Calculated properties

When unstrained BaMnO3 (P63/mmc) is measured, the ordered moment is 1.31 μB (for Mn, 1.7 K, neutron powder diffraction). PBEsol predicts that 2H-barium manganite [P63/mmc] (-2% isotropic strain within the (10-10) plane) (remark: not the ground state) has a maximum atom-resolved spin moment of 2.215 μB, a strain energy per atom of 5.116 meV per atom and an average in-plane normal stress (+ tensile, − compressive) of 0.348 GPa.

PBEsol predicts that VCuCl2F [C2/m] (at a pressure of 4.5 GPa) (remark: doubtful: it relaxed to a cell whose proportions differ from the given one's by over 8%) has a maximum atom-resolved spin moment of 2.264 μB.

As measured, CrCl3 (R-3) has an ordered moment of 2.86 μB (for Cr, at 5.5 K, by neutron diffraction, on a single crystal). vdW-DF-C09 predicts that rhombohedral chromium(III) chloride has a maximum atom-resolved spin moment of 2.824 μB.

PBE gives Mn3CoNi4 [Cmmm] (+1.6% biaxial strain in the (001) plane) a maximum atom-resolved spin moment of 3.444 μB and an average in-plane normal stress (+ tensile, − compressive) of 4.723 GPa.

PBEsol predicts that KMgNiO6I [P312] (+1.2% isotropic strain within the (0001) plane) has a maximum atom-resolved spin moment of 1.518 μB, a strain energy per atom of 3.002 meV per atom and an average in-plane normal stress (+ tensile, − compressive) of 2.904 GPa.

HSE06 gives Sr2ZrRuO6 [P4/mmm] (P4/mmm symmetry prior to optimization) a maximum atom-resolved spin moment of 1.256 μB.

Experiment gives unstrained CrN (orthorhombic antiferromagnetic, Pnma) an ordered moment of 2.36 μB (for Cr, neutron diffraction). r²SCAN gives chromium nitride [I4/mmm] (+2.4% isotropic strain within the (001) plane) a maximum atom-resolved spin moment of 2.554 μB.

PBE predicts that LaCeBr6 [P-6] ([11-20] axis strained uniaxially by +2%) has a maximum atom-resolved spin moment of 0.957 μB, a strain energy per atom of 0.588 meV per atom and a stress along the uniaxial loading direction (positive for tension) of 0.341 GPa.

PBE+U gives Na2Li4V2O7 [C2] a maximum atom-resolved spin moment of 1.010 μB.

PBE0 gives CsRbMnF6 [F-43m] a maximum atom-resolved spin moment of 2.884 μB.

PBEsol gives Ti4Rh5Ni [P4/mmm] (remark: doubtful) a maximum atom-resolved spin moment of 0.174 μB.

When NaFeAs (P4/nmm) is measured, the ordered moment is 0.1 μB (for Fe, roughly, in the orthorhombic phase that forms on cooling). PW91 gives sodium iron arsenide [P4/nmm] (-3% isotropic strain within the (001) plane) a maximum atom-resolved spin moment of 1.562 μB.